Simulation summary

[PET-OMat-S (machine-learned potential)] GaAl5P5Sb (Cm): volume per atom = 22.2 Å³/atom
[PBE] FeNi2O4 (Fd-3m), (001)-plane biaxial strain: +0.5% (remark: doubtful): D(E) averaged from about 0.4 eV below to about 0.4 eV above EF = 0.811 states/eV per atom, energy relative to the unstrained structure = 0.107 meV per atom, average in-plane stress (tensile positive) = 0.432 GPa
[PET-OMAD-S (machine-learned potential)] HfZrN2 (P-6m2), under uniaxial strain of +1% in the [1-100] direction, other dimensions fixed: energy relative to the unstrained structure = 1.567 meV per atom, σ_uniaxial (tensile > 0) = 4.263 GPa
[PBEsol] Y4InN5 (R-3m), lattice fixed to that of Sc4InN5: calculated Eg^dir = 0.600 eV
[SevenNet-l3i5+D3(BJ) (machine-learned potential)] SrZn3O4 (R-3m): Voigt–Reuss–Hill shear modulus = 42.76 GPa, Young's modulus (Voigt–Reuss–Hill average) = 116.5 GPa, stiffness matrix element C11 = 198.2 GPa, stiffness matrix element C12 = 123.3 GPa, stiffness matrix element C13 = 96.95 GPa, stiffness matrix element C33 = 234.9 GPa
[PET-OMat-S (machine-learned potential)] Sr2TiMnO6 (P4/mmm), -1% uniaxial strain along [100] (remark: not the ground state): volume per atom = 11.9 Å³/atom
[LDA] Hf2TiVN4 (Cmmm), +2% biaxial strain in the (001) plane, other dimensions held: calculated energy gap = 0.00 eV
[GFN1-xTB (tight binding)] rock-salt AgCl, external pressure of 2 GPa: me* = 0.70 mₑ [expt.: AgCl (Fm-3m) at ambient pressure: electron mass = 0.3988 m_e (cyclotron resonance)]
[PET-OMat-S (machine-learned potential)] ZnAl (Pm-3m): volume per atom = 16.2 Å³/atom
[non-SCC DFTB (tight binding)] SiO2 (P6222), -1% biaxial strain in the (0001) plane: energy relative to the unstrained structure = 1.119 meV per atom, average in-plane stress (tensile positive) = -1.375 GPa
[PBEsol] 2H-SiC (P63mc): directional harmonic mean hole mass ⟨1/mh*⟩⁻¹ = 0.723 mₑ [expt.: SiC (4H, P63mc): hole mass = 1 m_e (density-of-states)]
[PBEsol] BiScO3 (R3m): ρ_calc = 6.992 g/cm³, ⟨dNN⟩ = 2.046 Å, unit cell dimension a = 5.800 Å, unit-cell parameter c = 7.385 Å, shortest Bi nearest-neighbor distance = 2.175 Å
[PBE] Sc2CuSnN4 (P-6m2): D(E) averaged from about 0.2 eV below to about 0.2 eV above EF = 0.436 states/eV per atom
[PET-OMat-S (machine-learned potential)] Y3Sc2InN6 (Cm), (010)-plane biaxial strain: -1.5%: volume per atom = 13.1 Å³/atom
[PBEsol] TaSi4C5 (R3m): ρ_calc = 5.301 g/cm³, ⟨dNN⟩ = 1.912 Å, unit cell dimension a = 3.126 Å, unit-cell parameter c = 39.24 Å, Ta-site bond length averaged over the 4 nearest neighbours = 2.059 Å
[MACE-MPA-0 (machine-learned potential)] NiO (Fm-3m), +2% biaxial strain in the (001) plane (remark: not the ground state): volume per atom = 9.8 Å³/atom [expt.: unstrained NiO (Fm-3m): volume = 9.08 Å³/atom (diffraction)]
[PBEsol] Ta3WMo3 (R3m) (remark: doubtful: the k-mesh, or the interpolation on it, may be too coarse): D(E) averaged from about 0.2 eV below to about 0.2 eV above EF = 0.482 states/eV per atom
[r2SCAN+rVV10] HfNiSi4 (Amm2), external pressure of 4 GPa: D(E) averaged from about 0.2 eV below to about 0.2 eV above EF = 0.487 states/eV per atom
[PBEsol] AlRhCo2 (Pmmm) (remark: doubtful): average Fermi velocity = 2.076 10⁵ m/s
[r2SCAN] ReC2 (P6_3/mmc): volume per atom = 9.7 Å³/atom
[PBEsol] GeSi3O8 (Cmmm), +1% biaxial strain in the (001) plane, other dimensions held: ⟨dNN⟩ = 1.787 Å, smallest first-neighbour distance of germanium = 1.864 Å, longest Ge bond length in the first coordination shell = 1.920 Å
[SevenNet-0 (machine-learned potential)] CdZnGa4O8 (F-43m): volume per atom = 11.4 Å³/atom
[PBEsol] NaLaTi2O6 (P4/mmm): volume per atom = 11.6 Å³/atom
[PBE] MnCo3 (P4/mmm), -2% biaxial strain in the (001) plane: magnetic moment = 2.11 Bohr magnetons per atom [expt.: unstrained Co0.75Mn0.25 (alloy, Fm-3m): saturation moment per atom = 0.5 μB (magnetisation)]
[PBEsol] Sc3GaN4 (R-3m), +1.5% uniaxial strain parallel to [11-20]: unit-cell parameter c = 60.38 Å, ρ_calc = 4.995 g/cm³, ⟨dNN⟩ = 2.178 Å, smallest first-neighbour distance of scandium = 2.200 Å, longest Sc bond length in the first coordination shell = 2.244 Å, average transverse strain = -0.345 %
[PBE] Nb5MoC3N3 (P3m1), (0001)-plane biaxial strain: -1.5%: volume per atom = 10.6 Å³/atom
[PBE] hexagonal LaCl3 (remark: without LO-TO splitting): highest-frequency Γ mode without LO–TO splitting = 240 cm⁻¹ [expt.: highest zone-centre phonon = 217 cm⁻¹ (Raman scattering)]
[PET-OMat-S (machine-learned potential)] Nb3AlN4 (P-6m2): formation energy from the elements = -1.03 eV/atom
[r2SCAN] Ru2GeSi (Fm-3m): formation energy from the elements = -0.40 eV/atom
[PBE] Pb5S3Te2 (R-3m), (0001)-plane biaxial strain: -1.6%: calculated Eg^dir = 0.565 eV
[SevenNet-0 (machine-learned potential)] GaAl4BN6 (P3m1) (remark: without LO-TO splitting): highest-frequency Γ mode without LO–TO splitting = 1114 cm⁻¹
[SevenNet-l3i5 (machine-learned potential)] Mg4SeTe3 (P3m1): volume per atom = 32.5 Å³/atom